First-principles data

DFT (PBE) predicts that the (001) surface of high-temperature clinoenstatite (MgSiO3) in C2/c (9.9 Å film) has an electron affinity of 3.17 eV.
r2SCAN meta-GGA gives the (001) Ru2Al3 surface in I4/mmm, #139 (thickness t = 21.4 Å) a calculated band gap of 0.00 eV.
DFT (PBE) predicts that Mg2SnSiN4 in P21, #4 has a mean distance from Sn to its 4 nearest neighbours of 2.076 Å.
PBE+rVV10L gives Al substituting for Zn in Cu2ZnGeSe4 in I-4 (1 in 4) (remark: doubtful: it includes the strain energy of another functional's geometry) a substitution energy of -0.08 eV.
DFT-LDA predicts that CsMnSb in P4/nmm, #129 has a largest spin moment on one atom of 3.600 μB. In experiments on it, the ordered moment is 4.31 μB (for Mn, at 10 K, by neutron diffraction).
RPBE gives Pd2Co3 in C2/m, #12 a calculated band gap of 0.00 eV.
PBE+D3 predicts that the (10-11) NaIn2 surface in P6/mmm, #191 (thickness t = 8.3 Å) (remark: doubtful: it includes the strain energy of another functional's geometry) has a surface energy of 0.54 J/m².
DFT (PBEsol) gives Au substituting for Cu (site 1 of 2) in Cu3Ag in P4/mmm (under -2% of biaxial strain in the (001) plane, 16.7% Au) a lattice constant a of 3.632 Å, a lattice constant c of 4.019 Å, a mean distance from the doped site to its 12 nearest neighbours of 2.662 Å and a change in volume per atom of 5.651 %.
DFT (PBEsol) gives Li2MnFeV2O8 in C2/m, #12 a mean distance to the nearest neighbour of 1.790 Å, a lattice constant a of 8.491 Å, a β of the conventional cell of 90.21 ° and a mean distance from Mn to its 6 nearest neighbours of 2.116 Å.
HSE06@PBE gives a 2D sheet of PbC2O4 in P-1, #2 (2 monolayers) an ionization potential of 6.68 eV.
DFT (PBEsol) gives the (010) CoNiGeSi surface in Pmn21, #31 (thickness t = 5.3 Å) a surface energy of 2.32 J/m².
DFT-LDA predicts that GeSiO4 in Pmn21, #31 (remark: doubtful: it includes the strain energy of another functional's geometry) has a formation energy of -2.49 eV per atom.
DFT (PBE) predicts that the Y_{Ga}^0 defect (7-fold site) in LiYGa4 in P-6m2, #187 (36-atom supercell) has a mean outward shift of the defect site's first shell of neighbours of 0.283 Å and a largest shift of a host atom of 1.258 Å.
DFT (PBE) predicts that the (010) surface of HfTiSi4 in Amm2 (7.2 Å film) has a mean distance to the nearest neighbour of 2.500 Å, a distance between the film's outermost nuclei of 6.042 Å and a shortest distance between two atoms of 2.372 Å.
DFT (PBE) predicts that the (010) Ge2Sb2Te5 surface in Cm, #8 (thickness t = 12.0 Å) has a calculated smallest direct gap of 0.406 eV. In the lab, bulk Ge2Sb2Te5 (hexagonal, P-3m1) shows an optical gap of 0.5 eV.
DFT (PBE) predicts that the (110) B2 CoSi surface (thickness t = 5.9 Å) has a surface energy of 0.95 J/m².
DFT (PBE) predicts that the (11-20) Al2CS surface in R3m, #160 (thickness t = 8.7 Å) has a surface energy of 1.16 J/m².
HSE06 hybrid DFT gives a sheet of HfZr2S6 an electron affinity of 4.97 eV.
DFT (PBEsol) predicts that the (100) surface of TiNbGe2Si2 in C2 (4.3 Å film) has a mean distance to the nearest neighbour of 2.539 Å, a distance between the film's outermost nuclei of 2.546 Å and a shortest distance between two atoms of 2.453 Å.
optB88-vdW gives Al substituting for Mo (next to 6 S) in MoSSe in P-6m2 (1 in 8) (remark: doubtful: it includes the strain energy of another functional's geometry) a substitution energy of 2.59 eV.
DFT-LDA predicts that AuGaTe2 in P3m1, #156 (remark: without LO-TO splitting) has a highest zone-center phonon frequency of 210 cm⁻¹.
DFT (PBEsol) gives a (001) film of NiSi (about 9 Å thick, with Fe for the outermost Ni) a mean distance to the nearest neighbour of 2.287 Å, a height between the outermost atoms of 7.549 Å and a distance from a replaced site to the nearest atom of the rest of the film of 2.229 Å.
DFT-LDA gives a 2D sheet of SrBiS2F in P4/nmm, #129 (1L) (remark: doubtful: it includes the strain energy of another functional's geometry) a formation energy of -1.91 eV per atom.
PBE+D3(BJ) predicts that Nb3WSe4S4 in P1 has a volume of 19.8 Å³ per atom.
DFT-LDA predicts that a sheet of Mo2TeS3 in Cm (2 layers) has a calculated band gap of 0.52 eV.
WC predicts that Pt has a density of states within about 0.2 eV of the Fermi level of 1.797 states/eV per atom and a mean Fermi velocity of 4.316 10⁵ m/s.
r2SCAN meta-GGA gives the (100) GeSi5 surface in I-4m2, #119 (H-capped slab of thickness 3.9 Å) a calculated band gap of 2.36 eV.
DFT (PBEsol) predicts that Cd3Zn2S3Te2 in P1, #1 has a lattice constant a of 4.182 Å, a lattice constant b of 7.129 Å, a lattice constant c of 9.420 Å, a density of 5.306 g/cm³, a mean distance to the nearest neighbour of 2.468 Å and a mean distance from Te to its 4 nearest neighbours of 2.734 Å.
r2SCAN meta-GGA predicts that MgCo6Si2Ge4 in P-6m2, #187 has a density of states within about 0.4 eV of the Fermi level of 0.410 states/eV per atom.
Tersoff (force field) gives Si7Ge in P-43m, #215 a volume of 20.3 Å³ per atom.
rev-vdW-DF2 predicts that the (100) InGaS2 surface in Pmn21, #31 (thickness t = 5.7 Å) has an ionization potential of 5.56 eV.
r2SCAN meta-GGA gives Zr2MoWO10 in Cm a volume of 13.6 Å³ per atom.